DFT results

compound, symmetry, system, theory, remark, result, lab value
Li2HfO3, "Cmmm, orthorhombic", "temperature: 300, mass of: Li, mass: 39.1", "Boltzmann equation in the hybrid HSE06, with Li's mass set to 39.1", -, "share of the lattice thermal conductivity that is tunnelling between modes at 300 K by the Boltzmann equation in HSE06, with one element's mass changed 5.15 %; share of the heat-carrying phonons' scattering that is by four-phonon collisions at 300 K by the Boltzmann equation in HSE06, with one element's mass changed 17.6 %; free path beyond which half of the heat is carried at 300 K by the Boltzmann equation in HSE06, with one element's mass changed 47.7 nm; lattice thermal conductivity along a at 300 K by the Boltzmann equation in HSE06, with one element's mass changed 9.27 W/(m K); lattice thermal conductivity along b at 300 K by the Boltzmann equation in HSE06, with one element's mass changed 3.93 W/(m K); lattice thermal conductivity along c at 300 K by the Boltzmann equation in HSE06, with one element's mass changed 8.51 W/(m K)", -
PdAuTl2, "P-3m1, trigonal", -, "the bands' velocities (r²SCAN, with PBEsol's spin-orbit correction)", -, plasma energy in r2SCAN 6.33 eV, -
SrPd6Sn4(11-21) slab, "P-6m2, hexagonal", -, PBEsol, -, surface energy 1.11 J/m², -
epsilon-FeSi, -, temperature: 300, Boltzmann equation in the hybrid HSE06, -, "mean lattice thermal conductivity at 300 K by the Boltzmann equation in HSE06 34.11 W/(m K); lattice thermal conductivity in its worst direction at 300 K by the Boltzmann equation in HSE06 34.11 W/(m K); ratio of the best direction's lattice thermal conductivity to the worst's at 300 K by the Boltzmann equation in HSE06 1.00; mean width of the phonons, as a share of their frequency, at 300 K by the Boltzmann equation in HSE06 0.29 %; share of the lattice thermal conductivity that is tunnelling between modes at 300 K by the Boltzmann equation in HSE06 0.37 %", thermal conductivity 10 W/(m K) (298 K)
PtAl5, "I4/mcm, tetragonal", -, "Eliashberg theory (on r²SCAN's linear response, with PBEsol's spin-orbit correction)", -, "Sommerfeld coefficient γ in r2SCAN, with any correction for spin-orbit coupling 3.17 mJ/(mol K²); superconducting temperature by anisotropic Eliashberg theory in r2SCAN, with any correction for spin-orbit coupling 0.0 K; electron-phonon coupling λ 0.28; superconducting temperature by isotropic Eliashberg theory 0.0 K; product of λ and the phonons' mean square energy in r2SCAN, with any correction for spin-orbit coupling 209 meV²; logarithmic mean energy of the phonons that couple in r2SCAN, with any correction for spin-orbit coupling 21.8 meV", -
Na2Mn3O7(1-10) slab, "P-1, triclinic", -, r²SCAN+U, -, surface energy 0.62 J/m², -
chalcopyrite CuGaS2, "I-42d, tetragonal", -, HSEsol, -, formation energy -0.76 eV per atom, -
Cu2ZnSiTe2S2(101) slab, "C2, monoclinic", -, r2SCAN, -, surface energy 0.42 J/m², -
Hf3Si, "P4_2/n, tetragonal", -, r2SCAN, -, volume 19.8 Å³ per atom, -
ScPdP, Pnma, -, r2SCAN, -, "highest vibration at Γ, without the longitudinal shift 349 cm⁻¹; lowest optical vibration 78 cm⁻¹; root-mean-square frequency of the vibrations 221.7 cm⁻¹", -
W3Mn2, "P4/mmm, tetragonal", -, r2SCAN, -, volume 14.4 Å³ per atom, -
Sc3GaS, Pnma, -, r2SCAN, -, density 3.96 g/cm³; energy above competing phases 24 meV/atom; cohesive energy 4.73 eV/atom; states at Fermi level 0.51 per eV per atom, -
AgTaWO6(02-21) slab, "R3, rhombohedral", -, r²SCAN+rVV10, -, surface energy 1.10 J/m², -
full-Heusler Ni2MnGe(110) slab, -, -, r2SCAN, -, surface energy 1.38 J/m², -
CuIn5Se4S4, P-42m, -, r²SCAN's bands fitted to HSE06's (with spin-orbit coupling), -, "band gap of the bands used, in HSE06 with spin-orbit coupling 1.42 eV", -
LiGaSi, "F-43m, cubic", -, r²SCAN's bands fitted to HSE06's (with spin-orbit coupling), -, "band gap of the bands used, in HSE06 with spin-orbit coupling 0.50 eV", -
Fe5B2, "C2/c, monoclinic", -, r2SCAN, -, formation energy -0.15 eV per atom, -
Ti5Al2Sn, "I4/mmm, tetragonal", -, r2SCAN, -, formation energy -0.39 eV per atom, -
ZrPd8In7, "Pm-3m, cubic", -, "Meep, on r²SCAN", -, wire-grid extinction ratio at 248 nm 25.9 dB; wire-grid transmittance at 248 nm 44 %, -
MgAl2S4, "R-3m, rhombohedral", -, HSE06+D3, -, computed least direct gap 3.36 eV; density 2.48 g/cm³; energy above competing phases 60 meV/atom, "MgAl2S4 (Pnma): band gap 4.14 eV (single crystal, 300 K, optical energy gap)"
ThAuSi, "P-6m2, hexagonal", -, r2SCAN, -, shear modulus 66 GPa; Young's modulus 168 GPa, -
NaLaTiO4, "P4/nmm, tetragonal", -, r²SCAN+U, -, volume 13.3 Å³ per atom, -
ordered CdTe0.2S0.8, "I-4m2, tetragonal", -, r2SCAN, -, lattice thermal conductivity along c at 300 K by the Boltzmann equation in r2SCAN 3.09 W/(m K), -
InTaSe2, "P-6m2, hexagonal", -, "r²SCAN+rVV10, for the best-conducting or the mean polarisation", above a zero of ε1 at 1.68 eV that is too damped to count, energy of the lowest plasmon for the best-conducting or the mean polarisation 8.78 eV, -